compound & space group & system & theory & remark & result & measured \\
\hline
chalcopyrite AgGaSe2 & I-42d & - & PET-MAD-S 1.6+D3(BJ) (machine-learned potential) & - & bulk elastic modulus 56 GPa & bulk modulus = 65 GPa (chalcopyrite) \\
HgAg2GeO2Te2 & C2 & - & MACE-MPA-0 (machine-learned potential) & - & formation enthalpy -0.49 eV per atom & - \\
(110) ZnCN$_2$ surface & I$\bar{4}$2d, no. 122 & 12.4 Å film & HISS & - & calculated E$_g$^dir 5.508 eV & - \\
(10$\bar{1}$0) Hf$_2$ZrMo$_3$N$_6$ surface & P$\bar{6}$2m, no. 189 & 8.8 Å film & vdW-DF-C09 & - & vacuum work function 3.82 eV & - \\
FeBiO4 & Cmmm & neutral O interstitial, 24-atom cell & HSE12 & - & maximum spin magnetic moment on a single atom 4.226 Bohr magnetons & - \\
(11$\bar{2}$0) 1T-PdSe$_2$ surface & - & 9.4 Å film & r²SCAN & - & calculated E$_g$ 0.00 eV & bulk PdSe2 (layered pentagonal, Pbca): band gap = 0.5 eV (optical transmission and reflection) \\
(101) MnCo$_5$ surface & P4/mmm, no. 123 & 11.9 Å film & TASK & doubtful & net spin moment 2.11 μB/atom & - \\
TaGe$_2$ & P3$_2$12, no. 153 & Co substitutional on Ge, 1 in 18 & GGA-PBEsol & - & N(E) within ~0.4 eV of E$_F$ 0.406 states/eV per atom; near-E$_F$ spin polarization -8.77 %; total spin magnetic moment of the cell 0.639 Bohr magnetons; maximum spin magnetic moment on a single atom 0.566 Bohr magnetons & - \\